r2SCAN predicts that HfN₄W₂Zr in I4̄m2, no. 119 has an average DOS within approximately ±0.2 eV of the Fermi level of 0.506 states/eV per atom.

BLYP gives TaNbB2 in P4/mmm an average DOS within approximately ±0.2 eV of the Fermi level of 0.204 states/eV per atom and an average Fermi velocity of 5.356 10⁵ m/s.

PBEsol predicts that C₂WZr in P6̄m2, no. 187 has an average DOS within approximately ±0.2 eV of the Fermi level of 0.176 states/eV per atom, an average Fermi velocity of 5.021 10⁵ m/s, a GH of 158.5 GPa, an E_VRH of 406.0 GPa, an elastic modulus C11 of 551.7 GPa and an elastic modulus C12 of 194.2 GPa.

WC gives full-Heusler HfNi2Sn in Fm-3m an average DOS within approximately ±0.2 eV of the Fermi level of 0.523 states/eV per atom and an average Fermi velocity of 4.020 10⁵ m/s.

LDA gives NaCl-type tin monoarsenide (+2% uniaxial strain along [001]) an average DOS within approximately ±0.2 eV of the Fermi level of 0.316 states/eV per atom and an average Fermi velocity of 14.84 10⁵ m/s.

PBEsol gives antiperovskite InNNi₃ an average DOS within approximately ±0.2 eV of the Fermi level of 0.362 states/eV per atom, an orientationally averaged unscreened plasma frequency of 2.937 eV and an orientation-averaged ρλ product of 19.93 10⁻¹⁶ Ω m².

LDA gives CaRh₂Si₂ in I4/mmm, no. 139 an average DOS within approximately ±0.2 eV of the Fermi level of 0.309 states/eV per atom.

PBE predicts that V2C in P-3m1 has an average DOS within approximately ±0.2 eV of the Fermi level of 0.522 states/eV per atom.

r2SCAN predicts that LaRu₂ in P6/mmm, no. 191 has an average DOS within approximately ±0.2 eV of the Fermi level of 0.999 states/eV per atom, an average Fermi velocity of 3.470 10⁵ m/s, an orientationally averaged unscreened plasma frequency of 4.236 eV, a Drude ħω_p (ab-plane component) of 4.860 eV, an intraband plasma frequency ωp (E ∥ c) of 2.566 eV and an orientation-averaged ρλ product of 12.91 10⁻¹⁶ Ω m².

PBEsol gives hcp Hf in P63/mmc an average DOS within approximately ±0.2 eV of the Fermi level of 0.793 states/eV per atom, an average Fermi velocity of 3.903 10⁵ m/s, a GH of 56.53 GPa, an E_VRH of 145.7 GPa, an elastic modulus C11 of 191.2 GPa and an elastic modulus C12 of 75.11 GPa. In experiments on it, the shear modulus is 55.8 GPa (polycrystal, 293 K), the Young's modulus is 138 GPa (hcp, 294 K), the C11 is 181 GPa (hexagonal, single crystal, 298 K) and the C12 is 74.5 GPa (single crystal).

LDA predicts that NbC in Pm-3m (on the lattice of NbO) has an average DOS within approximately ±0.2 eV of the Fermi level of 0.852 states/eV per atom.

PBE predicts that fcc Ir in Fm-3m (at 5 GPa) has an average DOS within approximately ±0.2 eV of the Fermi level of 0.879 states/eV per atom, an average Fermi velocity of 8.143 10⁵ m/s, an orientationally averaged unscreened plasma frequency of 10.86 eV and an orientation-averaged ρλ product of 3.649 10⁻¹⁶ Ω m². As measured, Ir (Fm-3m) has a product of resistivity and mean free path of 3.8 10⁻¹⁶ Ω m² (film, 295 K, by Fuchs' model, Fuchs-Sondheimer fit of resistivity against thickness).

PBE gives MoNTi in R3m, no. 160 an average DOS within approximately ±0.2 eV of the Fermi level of 0.545 states/eV per atom and an average Fermi velocity of 3.769 10⁵ m/s.

r2SCAN+D4 gives hexagonal close-packed elemental thallium (at 0.5 GPa) an average DOS within approximately ±0.2 eV of the Fermi level of 0.407 states/eV per atom and an average Fermi velocity of 11.50 10⁵ m/s.

r2SCAN gives Ir₃S₂Sn₂ in R3̄m, no. 166 an average DOS within approximately ±0.2 eV of the Fermi level of 0.357 states/eV per atom, a GH of 66.60 GPa, an E_VRH of 170.9 GPa, an elastic modulus C11 of 229.2 GPa, an elastic modulus C12 of 99.27 GPa and an elastic modulus C13 of 74.99 GPa.

PBEsol gives Ti2NbRu3 in P4/mmm an average DOS within approximately ±0.2 eV of the Fermi level of 0.542 states/eV per atom, a GH of 101.0 GPa, an E_VRH of 266.1 GPa, an elastic modulus C11 of 405.3 GPa, an elastic modulus C12 of 143.5 GPa and an elastic modulus C13 of 175.4 GPa.